Q: What does DFT-r2SCAN give for Rb$_2$Cs (#194)?
A: The intrinsic resistivity at 300 K is 8 μΩ cm.

Q: What does DFT-r2SCAN give for AuSr$_2$ (#139)?
A: The intrinsic resistivity at 300 K is 17 μΩ cm.

Q: What does DFT-r2SCAN give for PtMgLi$_2$ (#216)?
A: The intrinsic resistivity at 300 K is 11 μΩ cm.

Q: What does DFT-r2SCAN give for Al$_3$GaSc (#65)?
A: The intrinsic resistivity at 300 K is 13 μΩ cm.

Q: What does DFT-r2SCAN give for CsCaPd2H4 (P4/mmm)?
A: The intrinsic resistivity at 300 K is 7 μΩ cm.

Q: What does DFT-r2SCAN give for Y$_2$AsTe (#166)?
A: The intrinsic resistivity at 300 K is 25 μΩ cm.

Task: estimate the DFT-r2SCAN result for Zn$_3$CuRhCa (#187).
Answer: intrinsic resistivity at 300 K 15 μΩ cm

Task: estimate the DFT-r2SCAN result for Be$_5$Pd$_3$ (#123).
Answer: intrinsic resistivity at 300 K 13 μΩ cm

Task: estimate the DFT-r2SCAN result for RbRu2P2 (I4/mmm).
Answer: intrinsic resistivity at 300 K 23 μΩ cm

Task: estimate the DFT-r2SCAN result for Ni$_2$CaAs$_2$ (#139).
Answer: intrinsic resistivity at 300 K 25 μΩ cm

Q: What does DFT-r2SCAN give for lanthanum diiodide (#139)?
A: The intrinsic resistivity at 300 K is 66 μΩ cm.
Experimentally, LaI2 (I4/mmm) has a resistivity of 64 μΩ cm (polycrystal, 298 K, AC potential drop).

Task: estimate the DFT-r2SCAN result for half-Heusler BiNiMg (#216).
Answer: intrinsic resistivity at 300 K 10 μΩ cm

Task: estimate the DFT-PBEsol result for GaNi$_4$La (#187).
Answer: intrinsic resistivity at 300 K 26 μΩ cm

Task: estimate the DFT-PBEsol result for Pd$_4$RhScH$_4$ (#65).
Answer: intrinsic resistivity at 300 K 29 μΩ cm

Task: estimate the DFT-PBEsol result for InZr$_2$C MAX phase.
Answer: intrinsic resistivity at 300 K 15 μΩ cm

Task: estimate the DFT-PBEsol result for GaNi$_4$Sr (#187).
Answer: intrinsic resistivity at 300 K 25 μΩ cm

Task: estimate the DFT-r2SCAN result for Co$_2$LiSi (#225).
Answer: intrinsic resistivity at 300 K 4 μΩ cm

Task: estimate the DFT-PBEsol result for MgPdAs (F-43m).
Answer: intrinsic resistivity at 300 K 20 μΩ cm

Task: estimate the DFT-PBEsol result for SnInSr (#186).
Answer: intrinsic resistivity at 300 K 89 μΩ cm

Q: What does DFT-r2SCAN give for LaRu2Si2 (I4/mmm)?
A: The intrinsic resistivity at 300 K is 17 μΩ cm.

Task: estimate the DFT-r2SCAN result for GaNiSi (#216).
Answer: intrinsic resistivity at 300 K 7 μΩ cm

Q: What does DFT-PBEsol give for IrLa$_2$I (#166)?
A: The intrinsic resistivity at 300 K is 61 μΩ cm.

Q: What does DFT-r2SCAN give for SrBeSi (P63/mmc)?
A: The intrinsic resistivity at 300 K is 45 μΩ cm.

Q: What does DFT-r2SCAN give for BeThC (#194)?
A: The intrinsic resistivity at 300 K is 15 μΩ cm.

Task: estimate the DFT-r2SCAN result for PaThB$_4$C$_2$ (#25).
Answer: intrinsic resistivity at 300 K 24 μΩ cm

Task: estimate the DFT-r2SCAN result for Zn$_2$Pd$_2$Sr (#139).
Answer: intrinsic resistivity at 300 K 12 μΩ cm

Task: estimate the DFT-r2SCAN result for Rh$_2$PrSi$_2$ (#139).
Answer: intrinsic resistivity at 300 K 24 μΩ cm
In experiments on it, the resistivity is 85 μΩ cm (ThCr2Si2-type body-centred tetragonal, single crystal, in the basal plane, 300 K, ac four-probe).

Q: What does DFT-r2SCAN give for Pd$_2$LuSi$_2$ (#139)?
A: The intrinsic resistivity at 300 K is 15 μΩ cm.

Q: What does DFT-PBEsol give for BaSn3 (P63/mmc)?
A: The intrinsic resistivity at 300 K is 31 μΩ cm.
Measurements on it find a resistivity of 200 μΩ cm (single crystal, 300 K, four-probe).

Task: estimate the DFT-r2SCAN result for Li4Pd2HF (P-6m2).
Answer: intrinsic resistivity at 300 K 5 μΩ cm

Task: estimate the DFT-r2SCAN result for LaNiC2 (Cc).
Answer: intrinsic resistivity at 300 K 111 μΩ cm

Task: estimate the DFT-r2SCAN result for La2MgSn2 (P4/mbm).
Answer: intrinsic resistivity at 300 K 71 μΩ cm